Simulation summary

Task: estimate the PBE result for CoMoCl5 in C2/m, No. 12.
Answer: energy of formation -0.8 eV per atom

Q: What does PBE give for CrI2 in Pmmn?
A: The volume is 40 Å³ per atom.
In experiments on CrI2 (Cmc21), the volume is 33.43 Å³/atom (diffraction).